Computed values

* Al2SiO4F2 [P4_2/mnm]: r2SCAN V/N 8.7 Å³/atom [measured: Al2SiO4F2 (Pnma): volume 9.60 Å³/atom (diffraction)]
* LuZn3Hf3F21 [C2/c]: PBE0 V/N 17.1 Å³/atom
* Li3W2O7 [Cmc2_1]: r²SCAN+rVV10 ΔE_f -2.35 eV/atom
* MoB2 [R-3m]: optB86b-vdW V/N 9.6 Å³/atom [measured: MoB2 (P6/mmm): volume 8.14 Å³/atom (diffraction)]
* K3BaMn6Ga2As8 [P-3m1]: r2SCAN ρ_calc 4.52 g/cc, energy relative to the most stable decomposition products 45 meV atom⁻¹, crystal binding energy relative to isolated atoms 3.29 eV/atom, electronic DOS g(E_F) 0.09 per eV per atom
* TaWNi2B2 [P21/m]: r2SCAN ΔE_f -0.52 eV/atom
* NiIrSi [Pnma], (210) surface, no spin: r2SCAN electron work function 5.11 eV
* Na6LaSb3 [R-3m]: r²SCAN's bands fitted to HSE06's (with spin-orbit coupling) E_g used (HSE06+SOC) 0.52 eV